Calculated properties

formula; space group; system; theory; remark; result; experiment
LiSrCaGe3; Fmmm, #69; -; r2SCAN; -; "density ρ 4.13 g/cc; E_compound − E_competing phases 36 meV atom⁻¹; crystal binding energy relative to isolated atoms 3.47 eV/atom; D(EF) 0.15 per eV per atom"; -
InSb3Se6; P21/m; -; r2SCAN+rVV10; -; mean atomic volume 27.6 Å³ per atom; -
BI3 (boron iodide); P63/m, #176; -; evGW0 from r2SCAN; -; smallest direct gap from eigenvalue self-consistent GW0 5.08 eV; -
monoclinic aluminium niobate; C2/m, #12; -; r2SCAN, Reuss's bound at 300 K; -; bulk modulus in the Reuss approximation at T = 300 K from the r2SCAN meta-GGA 187.2 GPa; -
ThMoSi2; Pnma, #62; -; r2SCAN; -; formation energy -0.60 eV/atom; -
pilsenite (Bi4Te3); R-3m, #166; -; r2SCAN+D4; -; formation energy -0.20 eV/atom; -
Magnéli phase V5O9; P-1; -; HSE06; -; "theoretical smallest direct gap 1.58 eV; density ρ 4.67 g/cc; E_compound − E_competing phases 15 meV atom⁻¹"; band gap 0.2 eV
Tl2MnSiTe4; I-42m; -; HSE06; -; theoretical smallest direct gap 0.98 eV; -
Ni2Rh7; P-31m; -; r2SCAN; -; net magnetic moment μ 0.00 μ_B/atom; -
Zr2FeCo3; R-3m; -; r2SCAN; -; bulk modulus K 157 GPa; -
MgNiAs2O6; P1, #1; -; r2SCAN+U; -; "maximum local moment m_max 1.71 μB; magnetization 0.00 T; energy of the lowest non-ferromagnetic order relative to the ferromagnetic state -2 meV per magnetic atom"; -
SiPN3; P21, #4; -; AFQMC on cohesion (against r2SCAN); -; change in cohesive energy on going from DFT to auxiliary-field QMC 0.05 eV/atom; -
Ca6NbO8; Fm-3m, #225; -; PBEsol+DMFT at 600 K; -; magnetic-ion PDOS normalized to the total DOS at the poorer DMFT gap edge (0 when the gap is absent or determined by a wide band) 75 %; -
Mn2Pd3Sn; C2/m, #12; (102) slab; r2SCAN; -; surface energy σ 1.29 J m-2; -
CaCl2 (calcium dichloride); Pbcn, #60; -; r2SCAN; -; mean atomic volume 27.8 Å³ per atom; CaCl2 (Pnnm): volume 28.09 Å³/atom (diffraction)
Cs2Li3GaO4; Ibam, #72; element: Li; r2SCAN; may include the filling of a band; "Eb of the most loosely bound Li atom 4.32 eV; Li extraction potential at the weakest-binding occupied site 4.32 V"; -
V7W2Mo2; C2/m; (001) surface; r2SCAN; -; work function φ 4.07 eV; -
C14 FeBe2; P63/mmc, #194; -; r2SCAN+DMFT at 600 K with a fixed double counting, paramagnetic; -; "DMFT bandgap Eg in the PM phase 0.0 eV; maximum DMFT instantaneous local moment √⟨m_z²⟩ 1.88 μB; DMFT persistent local moment 0.89 μB"; band gap 0 eV (a metal, no gap)
Zr2MoIn; Fm-3m, #225; (210) slab; r2SCAN; -; work function φ 3.85 eV; -
Rb3AuSn4; Pmmn, #59; (100) slab; r2SCAN; -; surface energy σ 0.26 J m-2; -
LaZn3Al; I4mm, #107; -; r2SCAN; -; formation energy -0.42 eV/atom; -
CaAu2Cd5; Immm, #71; (121) slab; r2SCAN; -; work function φ 3.84 eV; -
Sc2V2C3; C2/m; -; r2SCAN+Gutzwiller; -; "ratio of the Gutzwiller effective mass to the band mass 1.05; RMS local magnetic moment along one axis on the most magnetic site (Gutzwiller approximation) 1.66 μB"; -
Ba3Sb2O6; P-1, #2; -; r2SCAN; -; "elastic shear modulus 20 GPa; Young's modulus 53 GPa"; -
CsPO3; P21/c; -; r2SCAN; -; bulk modulus K 28 GPa; -
CsTe2S4; P21/c, #14; -; diffusion Monte Carlo on cohesion (with LDA's fixed nodes, against r2SCAN); -; cohesive energy correction ΔE_coh from diffusion quantum Monte Carlo -0.03 eV/atom; -
FePt2Be; I4/mmm, #139; -; r2SCAN; -; "elastic shear modulus 61 GPa; Young's modulus 167 GPa"; -
Na2SnSe3; P21/c; -; r2SCAN+rVV10; -; bulk modulus K 18 GPa; -
MgCN2 (magnesium carbodiimide); R-3m, #166; -; r2SCAN; -; bulk modulus K 106 GPa; -
HfV2H4; I41/a, #88; -; PBEsol; -; "elastic shear modulus 71 GPa; Young's modulus 189 GPa"; -
MnCuGa; Imma, #74; (301) slab; r2SCAN; -; surface energy σ 1.33 J m-2; -
Y3Cu; Pnma, #62; -; r2SCAN; -; mean atomic volume 27.6 Å³ per atom; -